{"compound": "Al1 Ba2 Zn1", "space_group": "R3m, #160", "method": "GGA-PBEsol", "cell volume per atom [Å^3/atom]": 38}
{"compound": "Ir1 Pt3", "space_group": "Pmmm, #47", "method": "vdW-DF-C09", "cell volume per atom [Å^3/atom]": 15}
{"compound": "Mo1 S2 Se6 Ti2 W1", "space_group": "Pmm2, #25", "method": "r²SCAN+D3(BJ)", "cell volume per atom [Å^3/atom]": 21}
{"compound": "Au4 Rb4 S1 Se2 Te1", "space_group": "Imm2, #44", "method": "GGA-PBEsol", "cell volume per atom [Å^3/atom]": 33}
{"compound": "Be1 Cd3 Te4", "space_group": "I4̄2m, #121", "method": "PET-OMAD-S (machine-learned potential)", "cell volume per atom [Å^3/atom]": 31}
{"compound": "Al1 B2 N3", "space_group": "P4̄m2, #115", "system": "+1% biaxial strain in the (001) plane", "method": "OFR2", "cell volume per atom [Å^3/atom]": 7}
{"compound": "C1 N1 Ru1 Ti1", "space_group": "I4̄m2, #119", "method": "vdW-DF3-opt1", "cell volume per atom [Å^3/atom]": 10}
{"compound": "Cs2CdZn2O4", "space_group": "C2/m", "method": "HSE", "cell volume per atom [Å^3/atom]": 18}
{"compound": "Al1 Ge2 Sb1", "space_group": "I4̄2d, #122", "method": "HISS", "cell volume per atom [Å^3/atom]": 26}
{"compound": "Al4 Ni5 Ti1", "space_group": "P4/mmm, #123", "method": "r²SCAN", "cell volume per atom [Å^3/atom]": 12}
{"compound": "Ga1 In2 N3", "space_group": "P3̄m1, #164", "method": "GGA-PBEsol", "cell volume per atom [Å^3/atom]": 12}
{"compound": "Mg1 N2 Ti1", "space_group": "R3̄m, #166", "system": "at 3 GPa", "method": "revTPSS", "cell volume per atom [Å^3/atom]": 10}
{"compound": "eta-AuSn₄", "space_group": "Ccce, #68", "method": "AM05", "cell volume per atom [Å^3/atom]": 25, "experiment": "AuSn4 (Aea2): volume 24.84 Å³/atom (diffraction)"}
{"compound": "B3 zinc(II) oxide", "system": "-1.6% biaxial strain in the (110) plane", "method": "GGA-PBEsol", "cell volume per atom [Å^3/atom]": 12, "experiment": "unstrained ZnO (P63mc): volume 11.80 Å³/atom (diffraction)"}
{"compound": "Cl6 In2 La1 Rb1", "space_group": "R3, #146", "method": "GGA-PBEsol", "cell volume per atom [Å^3/atom]": 35}
{"compound": "Ag3 Nb1 Se2 Te2", "space_group": "Cmm2, #35", "method": "r²SCAN", "cell volume per atom [Å^3/atom]": 31}
{"compound": "Ag1 Pt8", "space_group": "I4/mmm, #139", "method": "r²SCAN+D3(BJ)-ATM+SOC", "cell volume per atom [Å^3/atom]": 15}
{"compound": "Al3 Co2 Cu3 Ni1 Zn3", "space_group": "Cmm2, #35", "method": "SevenNet-0 (machine-learned potential)", "cell volume per atom [Å^3/atom]": 13}
{"compound": "Al1 B2 Ga1 N4", "space_group": "R3m, #160", "system": "at 6 GPa", "method": "r²SCAN-L", "cell volume per atom [Å^3/atom]": 8}
{"compound": "Mg2Si", "space_group": "Fm-3m", "system": "+1.2% uniaxial strain along [001]", "method": "PET-OMAD-S (machine-learned potential)", "cell volume per atom [Å^3/atom]": 21, "experiment": "unstrained Mg2Si (Fm-3m): volume 21.34 Å³/atom (diffraction)"}
{"compound": "Mg2 O4 V1", "space_group": "C2/m, #12", "method": "HSE", "cell volume per atom [Å^3/atom]": 11}
{"compound": "Ca1 Ni1 Rh1", "space_group": "Imma, #74", "method": "PET-OMat-S (machine-learned potential)", "cell volume per atom [Å^3/atom]": 17}
{"compound": "Mg3 Sn1 Te4", "space_group": "P4/mmm, #123", "method": "r²SCAN", "cell volume per atom [Å^3/atom]": 28}
{"compound": "Cu1 Mg1 Sr1 Zn1", "space_group": "R3m, #160", "method": "HSE", "cell volume per atom [Å^3/atom]": 25}
{"compound": "Al3 Ga1 P2 Sb2", "space_group": "Cm, #8", "method": "HSE", "cell volume per atom [Å^3/atom]": 24}
{"compound": "Hf1 Ru2 Sb2 Zr1", "space_group": "P4̄m2, #115", "system": "+1.2% uniaxial strain along [110]", "method": "vdW-DF3-opt1", "cell volume per atom [Å^3/atom]": 21}
{"compound": "Ta5 W1", "space_group": "P4/mmm, #123", "method": "r²SCAN+rVV10", "cell volume per atom [Å^3/atom]": 17}
{"compound": "Ag3CuAl2", "space_group": "P3m1", "method": "GGA-PBEsol", "cell volume per atom [Å^3/atom]": 16}
{"compound": "H2 Hf1 Se1", "space_group": "R3̄m, #166", "system": "-2% biaxial strain in the (0001) plane", "method": "rVV10", "cell volume per atom [Å^3/atom]": 13}
{"compound": "SrYRu2Ge2", "space_group": "P4mm", "method": "GGA-PBEsol", "cell volume per atom [Å^3/atom]": 21}
{"compound": "ScAu2Al", "space_group": "Fm-3m", "method": "PET-OMAD-S (machine-learned potential)", "cell volume per atom [Å^3/atom]": 17}
{"compound": "Ag2 Ba2 Cl2 Se1 Te1", "space_group": "P4mm, #99", "method": "r²SCAN", "cell volume per atom [Å^3/atom]": 28}